First-principles data

NbW2 [Fmmm] by r2SCAN → E_f -0.05 eV/atom
Cu1 Ir4 [R-3m] by r2SCAN → E_f 0.03 eV/atom
Li2SnS3 [Cc] by r2SCAN → E_f -1.05 eV/atom
Ho1 O6 Ta1 Ti1 [P21/c] by r2SCANh → E_f -3.53 eV/atom
H1 O8 Se2 Tl1 U1 [P21/c] by r2SCAN → E_f -1.65 eV/atom
chalcopyrite BeSnAs2 by r2SCAN+rVV10 → E_f -0.25 eV/atom
Ba1 F7 Mo1 Zn1 [P21/c] by r2SCAN → E_f -3.10 eV/atom
Ga1 O4 V1 [Cmcm] by r2SCAN → E_f -2.33 eV/atom
As1 Te5 Zr4 [R-3m] by r2SCAN → E_f -1.05 eV/atom
O1 Sn1 Ti3 [Cmcm] by r2SCAN → E_f -1.31 eV/atom
trirutile Cr2WO6 by r2SCAN+U → E_f -2.32 eV/atom
NaZr2AsTe2 [R-3m] by r2SCAN → E_f -1.24 eV/atom
Na3CuO2 [Ibam] by r2SCAN → E_f -1.25 eV/atom
Ba3 Cd2 Sb4 [C2/m] by r2SCAN → E_f -0.97 eV/atom
Na1 Sb1 Zn1 [P4/nmm] by r2SCAN → E_f -0.41 eV/atom
Ba1 Mg1 O2 [P3121] by B3LYP → E_f -2.87 eV/atom
Sc4SbTe4 [C2/m] by r2SCAN+rVV10 → E_f -1.38 eV/atom
Bi1 Ge1 Te3 [R-3] by r2SCAN+rVV10 → E_f -0.19 eV/atom
Al1 In1 O6 Zn3 [R3m] by r2SCAN → E_f -2.06 eV/atom
Fe3 Mn1 Zr2 [R-3m] by r2SCAN → E_f -0.19 eV/atom
Magnéli phase V6O11 by r2SCAN → E_f -2.66 eV/atom [expt.: formation enthalpy -4099 kJ/mol (powder, 298.15 K, combustion calorimetry)]
As1 Sb3 Sn2 Zn2 [C2] by r2SCAN+rVV10 → E_f -0.11 eV/atom
ordered Hf0.5Zr0.5Mo2 [F-43m] by r2SCAN → E_f -0.15 eV/atom
Cr1 Ge1 Nb1 [P-62m] by r2SCAN+rVV10 → E_f -0.32 eV/atom